Simulation summary

TiMgN2 (Pnma), (001) surface plane, thickness t = 7.1 Å
functional: r²SCAN
remark: doubtful: it includes the strain energy of another functional's geometry
surface energy: 1.58 J/m2

B2AsSb (R3m), (11-20) surface plane, thickness t = 5.4 Å
functional: GGA-PBE
surface energy: 1.19 J/m2

MoWNb (Cmcm)
functional: GGA-PBE
lattice constant a: 3.205 Å
lattice constant b: 13.61 Å
lattice constant c: 4.555 Å
density: 12.47 g/cm³
mean distance to the nearest neighbour: 2.743 Å
shortest distance between two atoms: 2.722 Å

cristobalite-type germanium(IV) oxide (P41212), neutral germanium vacancy, 24 atoms per supercell
functional: GGA-PBEsol
net spin moment of the cell: 4 μB

Ge5Si (Imm2), (010) surface plane, 12.0 Å layer with hydrogen surface passivation
functional: HSE06@PBE
calculated band gap: 1.36 eV

Sb4Se3Te3 (P-1), sheet, 2 layers
functional: PBE+D3
remark: doubtful: so small a gap may close between the k-points
calculated band gap: 0.05 eV
expt.: bulk Sb2Se1.5Te1.5 (alloy): optical gap 0.09 eV (optical properties)

W3V (Cmmm), (010) surface plane, thickness t = 11.1 Å
functional: LDA
remark: doubtful: it includes the strain energy of another functional's geometry
surface energy: 3.58 J/m2

Na2CoFeF6 (C2/m)
functional: PET-OMat-S (machine-learned potential)
volume: 12.2 Å³/atom

hexagonal cadmium monosulfide
functional: optB88-vdW
calculated widest gap near the Fermi level: 1.271 eV
calculated gap between filled and empty levels: 1.271 eV
expt.: band gap 2.42 eV

ordered In0.5Ga0.5S0.5Se0.5 (R3m), two-dimensional crystal, 1L
functional: HSE06@PBE
remark: doubtful
electron affinity: 4.21 eV

ordered Mg0.5Zn1.5Sn0.5Si0.5O4 (R3m)
functional: r²SCAN
static permittivity: 13.2

ordered Ge0.25Si0.75O2 (C2/m), neutral silicon vacancy (site 1 of 2), 36-atom cell, chemical potentials of the pure elements
functional: MACE-MPA-0 (machine-learned potential)
defect formation energy: 13.35 eV